Calculated properties

compound, symmetry, case, experimental value, theory, remark, result
Sb3N5, #44, -, -, DFT-PBEsol, doubtful: it relaxed to a cell whose proportions differ from the given one's by over 8%, density of states within about 0.2 eV of the Fermi level 0.171 states/eV per atom
strontium zirconium antimonide SrZrSb2, #166, -, -, DFT-PBEsol, -, formation energy -0.84 eV/atom
BiSbTe3, R-3m, +1.5% uniaxial strain along [1-100], -, PBE+D3(BJ), -, "energy relative to the unstrained cell 1.121 meV/atom; uniaxial stress, positive in tension 0.748 GPa"
intermetallic MnFePt2, #47, -, -, DFT-PBEsol, doubtful: it includes the strain energy of another functional's geometry, formation energy -0.29 eV/atom
Ta2GeTe, #44, (010) in-plane biaxial strain of -3%, -, DFT-PBEsol, -, "density of states within about 0.2 eV of the Fermi level 0.242 states/eV per atom; mean Fermi velocity 3.463 10⁵ m/s; energy relative to the unstrained cell 25.68 meV/atom; mean in-plane stress, positive in tension -7.314 GPa"
zirconium titanium silicide ZrTi3Si4, #6, -, -, DFT-PBEsol, -, density of states within about 0.2 eV of the Fermi level 0.305 states/eV per atom
MgZn2N2, P-3m1, -, -, DFT-PBE, -, volume 11.3 Å³/atom
MgZnO2, P3m1, +0.8% biaxial strain in the (0001) plane, "Mg0.5Zn0.5O (alloy): band gap 4.5 eV (film, metastable solid solution)", HSE06@PBE, -, theoretical band gap 3.45 eV
GeSi3, #160, -, -, HSE06@PBE, -, theoretical smallest direct gap 1.667 eV
CrB-type CaSi, #63, external pressure of 6 GPa, CaSi (Cmcm) at ambient pressure: melting point 1597 K (handbook value), DFT-PBEsol, -, density of states within about 0.2 eV of the Fermi level 0.457 states/eV per atom; melting point 1807 K
ZrSn3C4, P-43m, -, -, DFT (LDA), -, electron effective mass 0.39 m_e
WS2, -, sheet, -, DFT-HSE06, -, ionization potential 6.10 eV
tin germanide SnGe, #194, -, -, DFT-PBE, -, density of states within about 0.2 eV of the Fermi level 0.520 states/eV per atom
magnesium tin sulfide MgSnS2, #123, keeping the MgSnSe2 lattice, -, DFT-PBE, -, bulk modulus 34 GPa
yttrium niobium oxide YNbO4, #4, -, YNbO4 (C2/c): optical gap 4.4 eV (luminescence excitation spectrum), HSE06@PBE, -, theoretical smallest direct gap 4.892 eV
HfNbC2, P-6m2, -, -, PET-OMat-S (machine-learned potential), without LO-TO splitting, highest zone-center phonon 649 cm-1
Al5InN3As3, #156, -, -, DFT-PBE, -, density of states within about 0.4 eV of the Fermi level 0.188 states/eV per atom
intermetallic Mg2AuCd, #225, -, -, DFT-PBEsol, -, lattice constant a 6.661 Å; density 8.045 g/cm³; mean distance to the nearest neighbour 2.884 Å
Mo4S3Se5, #156, -, -, rev-vdW-DF2, -, formation energy -0.78 eV/atom
CrMoO6, -, "sheet, +0.5% biaxial strain in its plane", -, LDA+U, -, "hole mass (harmonic mean over directions) 1.089 m_e; energy relative to the unstrained cell 0.161 meV/atom; mean in-plane stress, positive in tension 0.657 N/m"
KLaSn2O6, P4/mmm, -, -, MACE-MPA-0 (machine-learned potential), -, shear modulus (Hill average) 82.00 GPa; Young's modulus (Hill average) 207.6 GPa; elastic constant C11 268.7 GPa; elastic constant C12 74.12 GPa; elastic constant C13 90.99 GPa; elastic constant C33 279.8 GPa
aluminum niobium oxide AlNbO4, #14, -, -, DFT-PBEsol, -, lattice constant a 4.815 Å; lattice constant b 4.868 Å; lattice constant c 4.820 Å; density 5.408 g/cm³; mean distance to the nearest neighbour 1.919 Å; β of the conventional cell 91.68 °
In2AlB3P6, P-6, -, -, rev-vdW-DF2, -, theoretical band gap 0.00 eV
InBN2, #160, -, -, optB88-vdW, -, hole mass (harmonic mean over directions) 0.323 m_e
MoNbCN, #156, uniaxial [0001] strain of +1.5%, -, DFT-r2SCAN, -, lattice constant a 2.946 Å; lattice constant c 5.620 Å; density 8.446 g/cm³; mean distance to the nearest neighbour 2.180 Å; shortest distance from C to its first shell of neighbours 2.154 Å; longest distance from C to its first shell of neighbours 2.232 Å
yttrium scandium nitride YSc2N3, #71, uniaxial [100] strain of -0.5%, -, SevenNet-l3i5 (machine-learned potential), -, "energy relative to the unstrained cell 0.304 meV/atom; uniaxial stress, positive in tension -1.535 GPa"
mercury indium sulfide Hg3In2S6, #156, uniaxial [11-20] strain of +2%, -, vdW-DF2, -, "energy relative to the unstrained cell 0.855 meV/atom; uniaxial stress, positive in tension 0.482 GPa"
HfSiO4, #113, external pressure of 2.5 GPa, -, DFT-r2SCAN, -, electron effective mass 1.60 m_e
iron nickel boride FeNiB2, #31, (001) in-plane biaxial strain of -2.4%, -, DFT-PBE, -, lattice constant a 2.999 Å; lattice constant b 5.076 Å; lattice constant c 4.052 Å; density 7.332 g/cm³; mean distance to the nearest neighbour 1.952 Å; shortest distance from Fe to its first shell of neighbours 2.037 Å
intermetallic CoCuSn2, #187, uniaxial [11-20] strain of -3%, -, DFT-PBE, -, volume 18.1 Å³/atom
LaCdGe, P-6m2, -, -, PET-OMat-S (machine-learned potential), -, volume 26.1 Å³/atom
lanthanum gallium selenide LaGaSe3, #74, -, -, DFT-PBE, -, formation energy -1.10 eV/atom